crystal; space group; system; method; remark; result; experimental value
CoIn2; I4/mcm, tetragonal; -; optB88-vdW; -; volume 19.3 Å³ per atom; CoIn2 (Fddd): volume = 18.46 Å³/atom (diffraction)
Mn2FeNi; Pmm2, orthorhombic; at p = 2 GPa; GGA-PBEsol; without LO-TO splitting; highest zone-center phonon frequency 340 cm⁻¹; -
Ni4ZnAs3; P-6m2, hexagonal; -; PET-OMat-S (machine-learned potential); without LO-TO splitting; highest zone-center phonon frequency 296 cm⁻¹; -
ordered Zn0.2Cd0.8S0.4Se0.6; R3m, rhombohedral; +1% isotropic strain within the (0001) plane; Stillinger-Weber (force field); without LO-TO splitting; highest zone-center phonon frequency 399 cm⁻¹; -
PbBe3TeSSe2; Cm, monoclinic; -; PBEsol+D3(BJ); -; volume 20.4 Å³ per atom; -
potassium metaniobate; P4mm, tetragonal; -4.5% strain applied along the [001] axis; PET-MAD-S 1.6 (machine-learned potential); -; lowest optical phonon at the zone centre (negative if imaginary) -220.7 cm⁻¹; -
ordered CdS0.25Se0.75; R3m, rhombohedral; -2% isotropic strain within the (0001) plane; HSE06; -; "lattice constant a 4.211 Å; lattice constant c 42.87 Å; density 5.438 g/cm³; mean distance to the nearest neighbour 2.597 Å; shortest distance from Se to its first shell of neighbours 2.626 Å; longest distance from Se to its first shell of neighbours 2.654 Å"; -
ScInBiO2; I4mm, tetragonal; -1.2% isotropic strain within the (001) plane; GGA-PBEsol; -; lowest optical phonon at the zone centre (negative if imaginary) 14.44 cm⁻¹; -
HfRh4Zn2Ga; P4/mmm, tetragonal; -; r²SCAN; -; resistivity at 300 K 7.8 μΩ cm; -
LaZr2Ir2; I4/mmm, tetragonal; at p = 1 GPa; r²SCAN; -; volume 22.7 Å³ per atom; -
HgSc2Se2Te2; C2, monoclinic; -; r²SCAN; -; "lowest optical phonon at the zone centre (negative if imaginary) 23.99 cm⁻¹; mean electronic relative permittivity 7.074; long-wavelength refractive index (mean over directions) 2.660"; -
cobalt monoselenide; P6_3/mmc, hexagonal; -; GGA-PBEsol; -; "density 8.223 g/cm³; mean distance to the nearest neighbour 2.414 Å; lattice constant a 3.551 Å; lattice constant c 5.099 Å; mean distance from the Co site to its 6 nearest neighbours 2.414 Å"; density = 7.65 g/cm³ (NiAs type), a = 3.632, c = 5.301 Å (freboldite)
ordered Sc0.5In0.25Ga0.25N; Cmmm, orthorhombic; -; r²SCAN; -; "lattice constant a 6.336 Å; lattice constant b 9.087 Å; lattice constant c 3.150 Å; density 6.053 g/cm³; mean distance to the nearest neighbour 2.201 Å; shortest distance from Sc to its first shell of neighbours 2.234 Å"; -
BaHfN2; I-42d; -; OFR2; -; formation energy -1.52 eV per atom; -
titanium(IV) oxide-B; -; -; r²SCAN; -; bulk modulus 200 GPa; TiO2 (tetragonal): bulk modulus = 210.2 GPa (single crystal, 293 K, Reuss value from single-crystal elastic constants)
NaIn3P2Te2; P-4m2, tetragonal; -3% isotropic strain within the (001) plane; GGA-PBEsol; -; "energy relative to the unstrained cell 10.90 meV/atom; mean in-plane stress, positive in tension -1.954 GPa"; -
ordered Cu5Sn0.5Ge0.5; C2/m, monoclinic; at p = 6 GPa; PET-OMat-S (machine-learned potential); without LO-TO splitting; highest zone-center phonon frequency 253 cm⁻¹; -
zeta′-Au5Sn; -; at p = 10 GPa; r²SCAN; -; change in volume -6.162 %; -
TaPd2; Immm; -2.25% biaxial strain in the (100) plane, other dimensions held; HSE06; -; lowest optical phonon at the zone centre (negative if imaginary) 135.3 cm⁻¹; -
trimanganese silicide; P6_3/mmc, hexagonal; lattice parameters set to Mn3Ge values; HSE06; doubtful; lowest optical phonon at the zone centre (negative if imaginary) 81.15 cm⁻¹; -
Sr2LaTaO6; C2/m, monoclinic; -; GGA-PBEsol; -; "transverse speed of sound in a polycrystal 2.716 km/s; elastic Debye temperature 368.3 K"; -
Mg2Y3Al; P-3m1; -; r2SCAN-L; -; formation energy -0.25 eV per atom; -
Ca2PdPt; Fm-3m, cubic; -; r²SCAN; -; calculated band gap 0.00 eV; -
HgHfCl6; R-3; +4.5% uniaxial strain along [0001], other dimensions held; r²SCAN; -; calculated band gap 2.46 eV; -
InB4PAs4; I-4, tetragonal; -; r2SCAN+rVV10; -; mean electron effective mass 0.34 electron masses; -
Ba3B2Hf3O12; P-62m, hexagonal; -; SevenNet-0 (machine-learned potential); without LO-TO splitting; highest zone-center phonon frequency 1310 cm⁻¹; -
BaAuO2; C2/m; -; LDA; -; volume 21.7 Å³ per atom; -
InBiS2; C2/m, monoclinic; at p = 8 GPa; optB88-vdW; -; density of states within about 0.4 eV of the Fermi level 0.145 states/eV per atom; -
CuPdSn8; C222, orthorhombic; -; r²SCAN; -; "density 7.734 g/cm³; mean distance to the nearest neighbour 2.780 Å; lattice constant a 6.384 Å; lattice constant b 11.78 Å; lattice constant c 6.394 Å; mean distance from the Pd site to its 8 nearest neighbours 2.807 Å"; -
barium orthothiosilicate; Ama2, orthorhombic; lattice parameters set to Sr2SiS4 values; GGA-PBEsol; -; calculated band gap 2.76 eV; -
Ti7Al; P4/mmm, tetragonal; -; PET-OMat-S (machine-learned potential); -; volume 17.0 Å³ per atom; -
LiCu2BiS4; I-42m, tetragonal; -; GGA-PBEsol; -; "elastic constant C33 75.58 GPa; elastic constant C44 14.58 GPa; highest zone-centre vibration of the computed cell 419.7 cm⁻¹; energy of mixing from Cu3BiS4 and Li3BiS4 in the I-42m structure 6.246 meV/atom; Poisson's ratio (Hill average) 0.376; longitudinal speed of sound in a polycrystal 3.953 km/s"; -